Simulation summary

We ran PET-OMat-S (machine-learned potential) on Ta_Mo in orthorhombic Cr2MoSi6 (C222) (substitution level 1/4) and found that its energy of substitution is 0.30 eV. When MoW3S12 (P4) is calculated with r²SCAN+D3(BJ) (remark: doubtful: the cell and its end members may not have kept one structure), the enthalpy of mixing ΔH_mix from the P4/ncc end members WS3 and MoS3 is -0.099 meV per atom. We ran r2SCAN on neutral V_Ti in delta-titanium nitride (32 atoms/cell) and found that its DOS within ~0.4 eV of EF is 0.400 states/eV per atom. When Ta_Zr in hexagonal ordered Hf0.5Zr0.5 (P-6m2) (1-in-18 doping, with +2% equibiaxial strain parallel to (0001)) is calculated with PBEsol, the cell parameter a is 3.232 angstrom, the unit-cell edge length c is 4.973 angstrom, the average distance from the impurity site to the 12 nearest atoms is 3.131 angstrom and the relative change in volume per atom is -0.403 %. When AuCsO (I4/mmm) is measured, the volume is 26.54 Å³/atom (diffraction). We ran PBEsol on orthorhombic AuCsO (Cmcm) and found that its average volume per atom is 29.7 Å3/atom. We ran PBEsol on a tetragonal zinc tin antimonide(001) slab (P-4m2) (t_film = 18.8 Å) and found that its E_surf is 0.20 J/m². We ran PBE on a rhombohedral Li4SrCTe(11-20) slab (R3m) (t_film = 8.5 Å) (remark: doubtful: the cells may differ in a second way, such as a distortion that only some of them made, so their differences needn't come from the stated change) and found that its electron work function is 2.72 eV. We ran PBEsol on rhombohedral ordered Ge0.25Si0.75 (R3) and found that its cell parameter a is 6.704 angstrom and its unit-cell edge length c is 19.19 angstrom.